crystal & space group & system & functional & remark & result & experiment \\
\hline
Al3As2P & Imm2, no. 44 & - & WC & - & calculated direct band gap 1.501 eV & - \\
As2Cl2FeNb & P-6m2, no. 187 & magnetic moments reversed on every other (10-10) plane & PBE+D3(BJ) & - & volume per atom 18.1 Å3/atom & - \\
CdCuO6Zn4 & R3, no. 146 & - & CHGNet 0.3.0 (machine-learned potential) & - & volume per atom 13.0 Å3/atom & - \\
Al2Ga & I4/mmm, no. 139 & uniaxially strained by +1.6% along [100] & AM05 & doubtful: the k-mesh, or the interpolation on it, may be too coarse & density of states within about 0.2 eV of the Fermi energy 0.358 states/eV per atom; average Fermi velocity 13.12 10⁵ m/s & - \\
C40 Si2W & - & - & PET-OMAD-S (machine-learned potential) & - & C44 126.7 GPa; Poisson's ratio (Hill) 0.239; longitudinal acoustic velocity (polycrystalline average) 6.305 km s⁻¹; speed of sound (shear waves, polycrystal) 3.693 km s⁻¹; Debye temperature ΘD from the average sound velocity 514.2 K & Si2W (I4/mmm): Poisson's ratio 0.15 (single crystal, ultrasonic pulse echo at room temperature), Debye temperature 715 K \\
Al2BIn2N5 & R3m, no. 160 & - & PET-OMat-S (machine-learned potential) & - & formation energy from the elements -0.43 eV/atom & - \\
Ge2SSe & P4/mmm, no. 123 & - & LDA & - & volume per atom 20.5 Å3/atom & - \\
CoCu3Al8 & C2 & - & PBE & - & volume per atom 14.6 Å3/atom & - \\
Re2S3Se3W & - & freestanding sheet, biaxially strained in plane by +2% & PBEsol & - & energy relative to the unstrained structure 9.419 meV per atom; mean normal membrane stress (tension positive) 2.518 N/m & - \\
Ba2O6SnTi & P4/mmm, no. 123 & uniaxially strained by -0.5% along [100] & rigid-ion Morse (force field) & - & energy relative to the unstrained structure 0.191 meV per atom; σ_uniaxial (tensile > 0) -0.911 GPa & - \\
Ga2HgTe4 & I-4, no. 82 & - & PET-MAD-S 1.6 (machine-learned potential) & - & volume per atom 32.7 Å3/atom & - \\
Cd4MgTe5 & Imm2, no. 44 & - & PBE & - & direction-averaged hole mass mh (harmonic mean) 0.202 mₑ & - \\
AlIn3N6Sc2 & Pm, no. 6 & - & SevenNet-l3i5 (machine-learned potential) & - & lowest zone-centre optic mode frequency (negative when imaginary) 95.20 cm⁻¹ & - \\
Ag4Bi & Ccce, no. 68 & P = 1.5 GPa & PW91 & - & density of states within about 0.2 eV of the Fermi energy 0.315 states/eV per atom & - \\
Cu5Mg2 & I4/mmm, no. 139 & (001)-plane biaxial strain: +1.5% & PET-MAD-S 1.6 (machine-learned potential) & - & energy relative to the unstrained structure 1.451 meV per atom; mean biaxial stress (tension positive) 1.176 GPa & - \\
Cd3S2Se & P3m1, no. 156 & (10-10)-plane biaxial strain: -3% & PBE0@PBE & - & calculated band gap 2.37 eV & - \\
GeHfO7Sc2 & Cm, no. 8 & - & B3LYP & - & calculated direct band gap 6.699 eV & - \\
rutile (O2Ti) & - & - & LDA & - & volume per atom 10.1 Å3/atom & volume 10.40 Å³/atom (diffraction) \\
GaB3N2P2 & Imm2 & +0.8% biaxial strain in the (010) plane & MACE-MPA-0+D3(BJ) (machine-learned potential) & doubtful: it relaxed to a cell whose proportions differ from the given one's by over 8% & lowest zone-centre optic mode frequency (negative when imaginary) -220.8 cm⁻¹ & - \\
GeSi & Pm, no. 6 & - & PBE & - & volume per atom 22.1 Å3/atom & - \\
AsIn2P & P3m1, no. 156 & (0001)-plane biaxial strain: +1% & PBEsol & - & energy relative to the unstrained structure 2.048 meV per atom; mean biaxial stress (tension positive) 1.187 GPa & - \\
AgBrClNa & R3m, no. 160 & (0001)-plane biaxial strain: +0.75% & PBEsol & - & lowest zone-centre optic mode frequency (negative when imaginary) 72.04 cm⁻¹; average high-frequency dielectric constant 3.871 & - \\
Al4SSe2Te & - & freestanding sheet & HSE06 & - & calculated band gap 2.31 eV & - \\
Cd5S2Se2Te & Imm2 & - & SevenNet-l3i5 (machine-learned potential) & - & volume per atom 29.4 Å3/atom & - \\
MoO6Ta3 & R3, no. 146 & - & r2SCAN+rVV10 & - & calculated band gap 0.00 eV & - \\
Si7Sn3 & R3m, no. 160 & (0001)-plane biaxial strain: -2.4% & r2SCAN & - & out-of-plane strain normal to (0001) 1.052 % & - \\
MgO8Zn7 & R3m, no. 160 & (10-10)-plane biaxial strain: -1% & PET-OMAD-S (machine-learned potential) & - & energy relative to the unstrained structure 1.312 meV per atom; mean biaxial stress (tension positive) -1.782 GPa & - \\
Au3Sn6V17 & P31m, no. 157 & - & PBE & - & formation energy from the elements 0.07 eV/atom & - \\
B2FeGd2Rh5 & P4/mbm, no. 127 & - & PBE+U & - & net magnetization 1.02 μB/atom & - \\
wurtzite GaP & P63mc, no. 186 & - & PET-OMat-S (machine-learned potential) & - & lowest zone-centre optic mode frequency (negative when imaginary) 69.93 cm⁻¹ & - \\
α-GeTe & - & (10-10)-plane biaxial strain: -0.8% & PET-OMAD-S (machine-learned potential) & - & volume per atom 25.9 Å3/atom & unstrained GeTe (Fm-3m): volume 27.27 Å³/atom (diffraction) \\
monoclinic CoSb2 & P21/c, no. 14 & - & PBEsol & - & density of states within about 0.4 eV of the Fermi energy 0.275 states/eV per atom & - \\